Within optPBE-vdW, HfTaN2 [P63/mmc] (remark: doubtful) is found to have a density of electronic states g(E) within roughly 0.2 eV on either side of the Fermi level of 0.466 states/eV per atom.
GaAl3N2Bi2 [Cmm2] was studied in PBEsol, where its density of electronic states g(E) within roughly 0.2 eV on either side of the Fermi level equals 0.225 states/eV per atom.
Cu3InC [Pm-3m] (on the lattice of Ni3InC) was studied in PBEsol, where its density of electronic states g(E) within roughly 0.2 eV on either side of the Fermi level equals 0.273 states/eV per atom.
Ti2FeIr2PdAl2 [P-4m2] (-2% biaxial strain in the (001) plane) was studied in r2SCAN, where its density of electronic states g(E) within roughly 0.2 eV on either side of the Fermi level equals 0.391 states/eV per atom, its electron spin polarization in an energy window around E_F equals 32.90 %, its largest local magnetic moment (spin contribution) equals 1.368 Bohr magnetons, its strain energy E_s equals 5.615 meV atom⁻¹ and its avg. in-plane stress (+ = tension) equals -2.839 GPa.
NbPb2CGe2 [I-4m2] was studied in GAM, where its density of electronic states g(E) within roughly 0.2 eV on either side of the Fermi level equals 0.590 states/eV per atom.
Within r2SCAN, BaCdIn3 [I-4m2] (ε_[100] = -1%, uniaxial) is found to have a density of electronic states g(E) within roughly 0.2 eV on either side of the Fermi level of 0.298 states/eV per atom, a strain energy E_s of 0.420 meV atom⁻¹ and a uniaxial stress (tension positive) of -0.591 GPa.
Within WC, LaScPt2Zn [I-4m2] (-1.5% biaxial strain in the (001) plane) is found to have a density of electronic states g(E) within roughly 0.2 eV on either side of the Fermi level of 0.701 states/eV per atom.
Within PBEsol, ScV3O6 [R3] is found to have a density of electronic states g(E) within roughly 0.2 eV on either side of the Fermi level of 0.654 states/eV per atom, an electron spin polarization in an energy window around E_F of 95.38 % and a largest local magnetic moment (spin contribution) of 1.602 Bohr magnetons.
Sc2Ag3 [I4/mmm] (7.5 GPa) was studied in PBEsol, where its density of electronic states g(E) within roughly 0.2 eV on either side of the Fermi level equals 0.646 states/eV per atom.
Within LDA, V2Co [Fmmm] is found to have a density of electronic states g(E) within roughly 0.2 eV on either side of the Fermi level of 1.378 states/eV per atom and an average band velocity magnitude at E_F of 2.711 10⁵ m/s.
Within vdW-DF3-opt1, Pt [I4/mmm] is found to have a density of electronic states g(E) within roughly 0.2 eV on either side of the Fermi level of 1.125 states/eV per atom, an average band velocity magnitude at E_F of 6.557 10⁵ m/s, a direction-averaged Drude plasma frequency of 10.04 eV, an in-plane Drude plasma frequency of 9.820 eV, a c-axis unscreened plasma energy of 10.46 eV and an orientation-averaged ρλ product of 3.825 10⁻¹⁶ Ω m². In experiments on Pt (Fm-3m), the plasma energy is 5.15 eV (Drude fit by eye to infrared optical constants) and the plasma energy is 6.6 eV (300 K, infrared Drude fit).
TiVTa2C4 [P2/m] was studied in HSEsol, where its density of electronic states g(E) within roughly 0.2 eV on either side of the Fermi level equals 0.302 states/eV per atom.
Zr3Au2In [P4/mmm] was studied in PBEsol, where its density of electronic states g(E) within roughly 0.2 eV on either side of the Fermi level equals 0.856 states/eV per atom, its isotropic shear modulus μ (Hill approximation) equals 49.17 GPa, its polycrystalline Young's modulus (Hill) equals 130.6 GPa, its elastic constant C11 equals 158.1 GPa, its elastic constant C12 equals 96.93 GPa and its elastic constant C13 equals 112.7 GPa.
Within PBEsol+SOC, Gd3GaO [Pm-3m] (remark: not the ground state) is found to have a density of electronic states g(E) within roughly 0.2 eV on either side of the Fermi level of 1.109 states/eV per atom, a largest local magnetic moment (spin contribution) of 6.771 Bohr magnetons and a max. abs. orbital moment on a single atom of 0.086 Bohr magnetons.
Sc2SeTe2 [R-3m] (+2.25% shear strain between [1-100] and [11-20]) was studied in optB86b-vdW, where its density of electronic states g(E) within roughly 0.2 eV on either side of the Fermi level equals 0.080 states/eV per atom, its strain energy E_s equals 1.350 meV atom⁻¹ and its tangential stress equals 0.716 GPa.
TiWCu [P4/nmm] (+3.6% (110) biaxial strain, out-of-plane dimension fixed) was studied in PBEsol, where its density of electronic states g(E) within roughly 0.2 eV on either side of the Fermi level equals 0.561 states/eV per atom, its direction-averaged Drude plasma frequency equals 4.168 eV, its orientation-averaged ρλ product equals 12.27 10⁻¹⁶ Ω m², its strain energy E_s equals 47.22 meV atom⁻¹ and its avg. in-plane stress (+ = tension) equals 13.37 GPa.